| formula | symmetry | case | method | remark | volume [Å³/atom] | observed |
|---|---|---|---|---|---|---|
| tetragonal ordered Sn0.75Si0.25O2 | I-42m | - | GGA-PBEsol | - | 11 | - |
| rhombohedral RhV3Sc2 | R-3m | - | HSE | - | 16 | - |
| Nb2WVSe8 | Cmmm | - | GGA-PBEsol | - | 22 | - |
| ε1-Cu3Ge | Pmmn | - | r²SCAN | - | 12 | - |
| Cs2K2ZrSe4 | C222 | - | optB88-vdW | - | 45 | - |
| Ir3Fe3Pt | Cmcm | - | GGA-PBEsol | - | 13 | - |
| orthorhombic Pb5STe2Se2 | Imm2 | [010] axis strained uniaxially by +1% | GFN1-xTB (tight binding) | - | 27 | - |
| Al2Zr2TeSe | P4mm | +2% biaxial strain in the (110) plane | PET-OMat-S (machine-learned potential) | - | 22 | - |
| trigonal ordered GaTe0.5S0.5 | P-3m1 | ordered P-3m1 structure with 0% unlike-atom pairs | rev-vdW-DF2 | - | 26 | - |
| NaC9H7O7 | P-1 | - | r²SCAN | - | 10 | volume 10.08 Å³/atom (296 K, diffraction) |
| tetragonal KLi2ICl2 | I-42m | - | HSE | - | 27 | - |
| tetragonal Al4GaN2As3 | I-4m2 | - | SG4 | - | 17 | - |
| β-GaS | P63/mmc | at 4 GPa | rev-vdW-DF2 | - | 20 | GaS (P63/mmc) at ambient pressure: volume 21.57 Å³/atom (diffraction) |
| monoclinic ordered Ga0.875Al0.125N | Cm | - | CHGNet 0.3.0 (machine-learned potential) | - | 12 | - |
| WP | Fm-3m | - | MS1 | - | 15 | WP (Pnma): volume 14.39 Å³/atom (diffraction) |
| Pt4S | P-421c | - | SevenNet-l3i5 (machine-learned potential) | - | 16 | - |
| 1T-HfS2 | P-3m1 | [0001] axis strained uniaxially by -2% | r2SCAN+D3(BJ) | - | 22 | - |
| rhombohedral ordered CuS0.5Te0.5 | R3m | at 1.5 GPa | r²SCAN | - | 20 | - |
| CuInSn | R-3m | - | PET-OMat-S (machine-learned potential) | - | 22 | - |
| Ru4Cu3Ag2 | Imm2 | - | PET-OMat-S (machine-learned potential) | - | 14 | - |
| rhombohedral Mg3Cd4S6Se | R3m | - | r²SCAN | - | 25 | - |
| tetragonal V5S4 | I4/m | [001] axis strained uniaxially by -0.5% | r²SCAN | - | 14 | unstrained V5S4 (I4/m): volume 14.47 Å³/atom (diffraction) |
| monoclinic TaLuSe4 | P2/c | at 2 GPa | r²SCAN | - | 24 | - |
| Ag2SnSbSe4 | P2/m | - | r²SCAN | - | 23 | - |
| tetragonal W | I4/mmm | - | r²SCAN | - | 16 | W (Im-3m): volume 15.85 Å³/atom (298 K, diffraction) |
| Mg2Y6N | Fm-3m | - | r2SCAN+SOC | - | 27 | - |
| YPdMn | Pmma | - | PET-OMat-S (machine-learned potential) | not the ground state; doubtful: it relaxed to a cell whose proportions differ from the given one's by over 8% | 20 | - |
| C14H18Br2At2N2 | P-1 | +0.75% uniaxial strain along [100] | HSE | - | 15 | - |
| 1T-PdTe2 | - | -3% (10-10) biaxial strain | HSE | - | 24 | unstrained PdTe2 (P-3m1): volume 23.90 Å³/atom (113 K, diffraction) |
| trigonal Al3PAsSb | P3m1 | - | GGA-PBEsol | - | 24 | - |
| VTi2Si2C5 | P3m1 | - | MACE-MPA-0 (machine-learned potential) | - | 12 | - |
| GaAlP2 | P3m1 | - | DFT-LDA | - | 20 | - |